crystal & space group & method & result & experimental value \\
\hline
Hg$_{3}$Cs$_{2}$S$_{4}$ & Ibam, #72 & HSE06 & calculated E$_{g}$ (direct) 2.90 eV; calculated band gap with SOC 2.89 eV; calculated direct band gap with SOC 2.89 eV & band gap = 2.81 eV (direct), band gap = 2.8 eV \\
PtPdGe$_{2}$ & P-3m1, #164 & r²SCAN & (ρλ)_max (worst transport axis) 14.2 ×10⁻¹⁶ Ω m² & - \\